Within HSE06 hybrid DFT, Al1 As5 Ga6 Sb2 [P1] is found to have a calculated widest DOS gap near the Fermi level EF of 0.338 eV and a calculated HOMO-LUMO energy gap ΔEHL of 0.338 eV. Within HSE06 hybrid DFT, Ge substituting for Mo in MgMoN2 [P63/mmc] (5.56% Ge) is found to have a calculated widest DOS gap near the Fermi level EF of 1.111 eV and a calculated HOMO-LUMO energy gap ΔEHL of 0.138 eV. Within TASK, Ru substituting for Cd in CdAs2 [I4122] (1 in 8) is found to have a calculated widest DOS gap near the Fermi level EF of 0.306 eV and a calculated HOMO-LUMO energy gap ΔEHL of 0.306 eV. Experimentally, undoped CdAs2 (I4122) has a band gap of 1.0 eV (approximate value, crystalline). As2 Ga6 P3 Sb1 [Pmm2] was studied in DD-PBE0, where its calculated widest DOS gap near the Fermi level EF equals 0.948 eV and its calculated HOMO-LUMO energy gap ΔEHL equals 0.948 eV. Within B1WC, Ba2CaMoO6 [C2/m] is found to have a calculated widest DOS gap near the Fermi level EF of 3.489 eV and a calculated HOMO-LUMO energy gap ΔEHL of 3.489 eV. A Zr-on-Y substitution in Ge2 O8 Ta1 Y1 [I-4m2] (1 in 4) was studied in r2SCAN meta-GGA, where its calculated widest DOS gap near the Fermi level EF equals 4.108 eV and its calculated HOMO-LUMO energy gap ΔEHL equals 0.000 eV. Within HSE06 hybrid DFT, SrCaMgPAs [Cmc21] is found to have a calculated widest DOS gap near the Fermi level EF of 1.877 eV and a calculated HOMO-LUMO energy gap ΔEHL of 1.877 eV. PbSe2 (lead diselenide) [I4/mcm] was studied in HSE06 hybrid DFT, where its calculated widest DOS gap near the Fermi level EF equals 0.306 eV and its calculated HOMO-LUMO energy gap ΔEHL equals 0.306 eV. A Sr-on-Ba substitution (7-fold site) in As2 Ba2 Mg1 [Cmc21] (1 in 12) was studied in HSE06 hybrid DFT, where its calculated widest DOS gap near the Fermi level EF equals 1.522 eV and its calculated HOMO-LUMO energy gap ΔEHL equals 1.522 eV. A neutral Al vacancy in Al1 In3 Sb4 [Pm] (32-atom cell) was studied in HSE06 hybrid DFT (remark: doubtful: the k-mesh, or the interpolation on it, may be too coarse), where its calculated widest DOS gap near the Fermi level EF equals 0.539 eV. A Hf-on-Ti substitution in O8 Ti1 Zr3 [P-43m] (1 in 4) was studied in r2SCAN meta-GGA, where its calculated widest DOS gap near the Fermi level EF equals 3.952 eV and its calculated HOMO-LUMO energy gap ΔEHL equals 3.952 eV. Te substituting for Mg in chalcopyrite MgSiAs2 [I-42d] (1 in 10) was studied in SCAN+rVV10, where its calculated widest DOS gap near the Fermi level EF equals 1.068 eV and its calculated HOMO-LUMO energy gap ΔEHL equals 1.068 eV. In the lab, undoped MgSiAs2 (I-42d) shows a band gap of 1.83 eV. A two-dimensional crystal of WO2Cl2 (tungsten(VI) dichloride dioxide) was studied in GGA-PBEsol, where its calculated widest DOS gap near the Fermi level EF equals 2.081 eV and its calculated HOMO-LUMO energy gap ΔEHL equals 2.081 eV. Within HSE06 hybrid DFT, Sb substituting for Mg in antifluorite Mg2Ge [Fm-3m] (1 in 32) is found to have a calculated widest DOS gap near the Fermi level EF of 0.398 eV and a calculated HOMO-LUMO energy gap ΔEHL of 0.000 eV. In experiments on undoped Mg2Ge (antifluorite, Fm-3m), the band gap is 0.54 eV (298 K). A neutral H vacancy in Cs2NaScH6 [Fm-3m] (40-atom cell) was studied in DFT-LDA, where its calculated widest DOS gap near the Fermi level EF equals 2.261 eV and its calculated HOMO-LUMO energy gap ΔEHL equals 0.000 eV. Within GGA-PBEsol, a two-dimensional crystal of O8 P2 W1 is found to have a calculated widest DOS gap near the Fermi level EF of 1.715 eV and a calculated HOMO-LUMO energy gap ΔEHL of 1.715 eV. Within HSE06 hybrid DFT, BaCu3O4 [Cmmm] (remark: doubtful) is found to have a calculated widest DOS gap near the Fermi level EF of 2.631 eV, a calculated HOMO-LUMO energy gap ΔEHL of 2.631 eV and a largest on-site spin moment of 0.647 μB. Within DD-RSH-CAM+SOC, Mo3 S3 Se1 Te2 [Cm] is found to have a calculated widest DOS gap near the Fermi level EF of 1.108 eV and a calculated HOMO-LUMO energy gap ΔEHL of 1.108 eV. Within r2SCAN meta-GGA, a F-on-O substitution (next to 1 Ga and 1 Nb) in Ba2 Ga1 Nb1 O6 [P4/mmm] (1 in 24) is found to have a calculated widest DOS gap near the Fermi level EF of 1.258 eV and a calculated HOMO-LUMO energy gap ΔEHL of 0.000 eV. A neutral S vacancy in Ba3 In2 O4 S2 [I4/mmm] (33-atom cell) was studied in HSE06 hybrid DFT, where its calculated widest DOS gap near the Fermi level EF equals 0.391 eV, its calculated HOMO-LUMO energy gap ΔEHL equals 0.391 eV, its net spin magnetisation per cell equals 0.000 μB and its largest on-site spin moment equals 0.000 μB. Within GGA-PBEsol, a neutral N vacancy (4-fold site) in La1 N2 O1 Ta1 [Pmc21] (40-atom cell) is found to have a calculated widest DOS gap near the Fermi level EF of 1.204 eV and a calculated HOMO-LUMO energy gap ΔEHL of 0.000 eV. In the lab, undoped La1 N2 O1 Ta1 (phase not stated) shows an optical gap of 2.0 eV (powder, diffuse reflectance onset). Ba3 Sb3 Y1 [C2/c] was studied in WC, where its calculated widest DOS gap near the Fermi level EF equals 0.269 eV and its calculated HOMO-LUMO energy gap ΔEHL equals 0.269 eV. A P-on-Po substitution in Bi2 Pb2 Po2 S3 [P-3m1] (1 in 8) was studied in HSE06 hybrid DFT, where its calculated widest DOS gap near the Fermi level EF equals 0.572 eV and its calculated HOMO-LUMO energy gap ΔEHL equals 0.000 eV. Within ωB97X, a neutral S vacancy (next to 3 Ge) in Ge6 S3 Sn1 Te4 [Cm] (28-atom cell) is found to have a calculated widest DOS gap near the Fermi level EF of 3.946 eV and a calculated HOMO-LUMO energy gap ΔEHL of 3.946 eV.